Compound	Symmetry	Case	Functional	Formation energy [eV/atom]	experiment
AsGa₄In₄N₇	#6	-	HSE06	-0.03	-
Ga5PAs4	Imm2	-	r²SCAN	-0.47	-
I₂O₂Sr₂Zn	#139	free-standing 2D crystal, 1L	MACE-MPA-0+D3(BJ) (machine-learned potential)	-2.14	-
Al₄CO₄	#36	-	MACE-MPA-0 (machine-learned potential)	-2.43	formation enthalpy -2303 kJ/mol (powder, 298.15 K, vapour pressure measurements)